Crystal & Symmetry & System & lab value & Theory & Remark & Result \\
\hline
α-SnSe & - & nanosheet, 3-layer & SnSe (orthorhombic (GeS-type, Pnma)): ionisation energy 4.92 eV ((100) face, XPS secondary cut-off) & rVV10 & - & ionization potential (IP) 4.57 eV \\
eta-Fe$_{5}$Si$_{3}$ & - & cobalt on the iron site (Co$_{Fe}$) (8-fold site), site fraction 1/20 & - & GGA-PBEsol & - & density of electronic states g(E) within roughly 0.4 eV on either side of the Fermi level 0.866 states/eV per atom; spin polarization near the Fermi level -35.56 %; total magnetic moment per cell 27.94 Bohr magnetons; largest atomic spin magnetic moment 1.685 Bohr magnetons \\
(10$\bar{1}$0)-oriented AgLiCl$_{2}$ surface & R$\bar{3}$m & thickness t = 6.5 Å & - & LDA (VWN) & - & calculated E$_{gap}$ 1.21 eV \\
(001)-oriented TaW$_{2}$ surface & Fmmm & thickness t = 13.5 Å & - & r²SCAN & - & work function Φ 4.91 eV \\
Cu$_{2}$SSe & P3m1 & neutral sulfur monovacancy (V$_{S}$) (site 1 of 3), 36 atoms per supercell, pure elements as reference & - & DFT-LDA & doubtful: it includes the strain energy of another functional's geometry & formation energy E$_{f}$ 1.54 eV \\
(010)-oriented Ge$_{2}$N$_{2}$O surface & Cmc2$_{1}$ & thickness t = 11.6 Å & - & PBE+D3(BJ) & - & calculated E$_{gap}$ 1.94 eV \\
(110)-oriented delta-TiH$_{2}$ surface & Fm$\bar{3}$m & thickness t = 14.1 Å & - & GGA-PBE & - & slab thickness d between the centres of the outermost atoms 12.61 angstrom; smallest interatomic separation 1.793 angstrom \\
MgSn$_{2}$Br$_{6}$ & P$\bar{3}$1m & neutral bromine monovacancy (V$_{Br}$), 27 atoms per supercell, pure elements as reference & - & PET-OMat-S (machine-learned potential) & - & formation energy E$_{f}$ 2.33 eV \\
(010)-oriented ScGaAlN$_{3}$ surface & Imm2 & thickness t = 8.7 Å & - & r²SCAN & - & electron affinity 2.22 eV \\
(11$\bar{2}$0)-oriented MgGeN$_{2}$ surface & R3m & thickness t = 9.6 Å & - & r²SCAN & - & γ$_{surf}$ 1.29 J/m² \\
ScInSi$_{2}$O$_{7}$ & C2 & - & - & RPBE & doubtful: it includes the strain energy of another functional's geometry & formation energy -2.47 eV atom⁻¹ \\
(100)-oriented LiGaS$_{2}$ surface & Pmn2$_{1}$ & thickness t = 9.5 Å & - & GGA-PBEsol & - & electron affinity 3.72 eV \\
(100)-oriented NiAgCu$_{2}$ surface & I$\bar{4}$m2 & thickness t = 5.5 Å & - & r²SCAN & - & nearest-neighbor distance averaged over all atoms 2.545 angstrom; slab thickness d between the centres of the outermost atoms 3.988 angstrom; smallest interatomic separation 2.513 angstrom \\
(001)-oriented GeSiO$_{4}$ surface & P2$_{1}$/c & thickness t = 4.7 Å & - & HSEsol & - & calculated minimum direct band gap 5.992 eV \\
GeBi$_{2}$Te$_{4}$ & R$\bar{3}$m & nanosheet, 2-layer & - & GGA-PBEsol & - & ionization potential (IP) 5.01 eV \\
CrCTe & Pmn2$_{1}$ & - & - & RPBE & - & density of electronic states g(E) within roughly 0.4 eV on either side of the Fermi level 0.361 states/eV per atom; spin polarization near the Fermi level 62.44 %; largest atomic spin magnetic moment 2.521 Bohr magnetons \\
HfO2 & - & (100) film, about 12 Å thick, with S for the outermost O & - & r²SCAN & - & ionization potential (IP) 6.82 eV \\
CoAuSe4 & P21/c & (010) surface, 6.0 Å film & - & RPBE & doubtful: it includes the strain energy of another functional's geometry & γ$_{surf}$ 0.18 J/m² \\
litharge (PbO) & - & nanosheet, 3-layer & - & DFT-LDA & - & electron affinity 2.98 eV \\
Pb2GeSi3C3Sn3 & Cm & - & - & r²SCAN & - & mean Ge–neighbor distance (4 nearest neighbors) 2.659 angstrom; mean Pb–neighbor distance (4 nearest neighbors) 2.827 angstrom \\
SrS$_{2}$ & I4/mcm & phosphorus on the sulfur site (P$_{S}$), site fraction 1/16 & - & GGA-PBEsol & - & calculated gap between the highest occupied and lowest unoccupied levels 0.000 eV \\
PtS$_{2}$ & P$\bar{3}$m1 & nanosheet, 2-layer & - & HSE & - & electron affinity 4.60 eV \\
TiS$_{2}$ & P$\bar{3}$m1 & nanosheet, 5-layer & - & DFT-LDA & - & work function Φ 5.93 eV \\
wurtzite InSb & P63mc & (10-10) surface, 12.0 Å film & InSb (F-43m): ionisation energy 4.77 eV & PW91 & - & ionization potential (IP) 4.42 eV \\